First-principles data

Compound	Symmetry	System	observed	Functional	Remark	Result
ordered Si0.5Ge0.5	P-3m1, No. 164	-	-	r²SCAN	-	wavenumber of the lowest-lying optical phonon at the Brillouin zone centre (negative if imaginary) 83.78 cm-1
La2ScGaO6	P4/mmm, No. 123	-	-	PBEsol	doubtful	directionally averaged hole effective mass (harmonic mean) 1.020 m0
digallium tetrachloride	Pnna, No. 52	-1.5% biaxial strain in the (001) plane	-	PBEsol	-	maximum first-shell bond length around chlorine 2.192 angstrom; ε_zz (z normal to the (001) plane) 1.028 %
NiHgF3	Pm-3m	spins alternating (001) planes	-	PBEsol	-	maximum local spin moment 1.606 μ_B; total energy minus that of the run with ferromagnetic starting moments -86.81 meV per Ni atom
2H-stannic sulfide	P-3m1, No. 164	-2% uniaxial strain along [11-20]	-	PBE+D3(BJ)	-	mean lateral strain ε_lat 0.574 %
Fe3NiB2	Cmcm, No. 63	-	-	PET-OMat-S (machine-learned potential)	-	volume per atom 9 Å3/atom
ordered Mn3Al0.5Ga0.5C	Fm-3m, No. 225	-0.8% uniaxial strain along [111]	-	PBE	-	volume per atom 11 Å3/atom
ordered Cd0.25Mg0.5Zn0.25S0.75Se0.25	Cm, No. 8	-1.2% biaxial strain in the (001) plane	-	r²SCAN	-	maximum first-shell bond length around sulfur 2.542 angstrom; ε_zz (z normal to the (001) plane) 1.647 %
CuPt-ordered Ga2AsSb	R3m	-	-	SevenNet-l3i5 (machine-learned potential)	-	formation enthalpy -0.2 eV per atom
HfZrVN3	P3m1, No. 156	-1.6% biaxial strain in the (0001) plane	-	r²SCAN	doubtful	volume per atom 11 Å3/atom
LuIn2Ga	P4/mmm, No. 123	+1.6% uniaxial strain along [100], other dimensions held	-	r²SCAN	-	computed bandgap 0.0 eV
MoGaAs	I4mm, No. 107	+0.8% biaxial strain in the (110) plane	-	PBEsol	-	density of states within about 0.2 eV of the Fermi energy 0.235 states/eV per atom; mean Fermi velocity ⟨v_F⟩ 3.605 10⁵ m/s; energy difference ΔE with respect to the unstrained lattice 2.284 meV per atom; half-trace of the in-plane stress tensor (compression negative) 2.970 GPa
SnGeO3	C2/m	-0.75% biaxial strain in the (001) plane	-	vdW-DF-cx	-	computed lowest direct bandgap 1.038 eV
moissanite-6H (carborundum)	-	started as P63mc (form 2)	band gap 2.86 eV (α (mainly 6H), 298 K)	PBE	-	computed bandgap 2.0 eV
wurtzite InSb	P63mc	+1.6% biaxial strain in the (0001) plane	InSb (P63mc): a = 4.571, c = 7.522 Å (nanostructure, X-ray diffraction); unstrained InSb (zincblende, F-43m): density 5.7751 g/cm³ (300 K)	PBE	-	lattice parameter along the a axis 4.756 angstrom; unit cell dimension c 7.641 angstrom; mass per unit volume 5.250 g/cm^3; mean NN distance 2.887 angstrom; shortest In–neighbor distance in the first coordination shell 2.887 angstrom; maximum first-shell bond length around indium 2.900 angstrom
Cs2MnCuI6	P-3m1, No. 164	-	-	PET-OMat-S (machine-learned potential)	-	formation enthalpy -0.9 eV per atom
InLiO	P4/mmm, No. 123	+0.8% biaxial strain in the (110) plane	-	LDA	-	wavenumber of the lowest-lying optical phonon at the Brillouin zone centre (negative if imaginary) 85.37 cm-1
SnZr5N8	R-3m, No. 166	-	-	MACE-MPA-0 (machine-learned potential)	-	G_VRH 55.62 GPa; Hill-averaged Young's modulus 148.9 GPa; elastic stiffness constant C11 258.1 GPa; elastic stiffness constant C12 119.1 GPa; elastic stiffness constant C13 102.2 GPa; elastic stiffness constant C33 225.5 GPa
HfMoCN	Pm, No. 6	+1% biaxial strain in the (001) plane	-	PBEsol	-	computed bandgap 0.0 eV
RuCo2NiSi8	R3m, No. 160	+0.75% biaxial strain in the (0001) plane	-	PBE	-	computed bandgap 0.0 eV
Nd3Fe5HfO14	P321, No. 150	-	-	PBE+U	-	volume per atom 14 Å3/atom
strontium hafnium oxide	Cmcm, No. 63	+1% uniaxial strain along [100], other dimensions held	unstrained SrHfO3 (cubic perovskite, Pm-3m): band gap 6.1 eV	HSE06@PBE	-	computed bandgap 5.7 eV
Rb2PdC2	P-3m1, No. 164	-0.75% biaxial strain in the (0001) plane	Rb2PdC2 (P-3m1): optical gap 2.77 eV (at the absorption edge's inflection point, at an unstated temperature, by diffuse reflectance, on a powder)	PBE	-	computed bandgap 1.6 eV
ordered Mg0.25Cd0.25Zn0.5Te	Cm, No. 8	-	-	SevenNet-0 (machine-learned potential)	-	compression modulus 38 GPa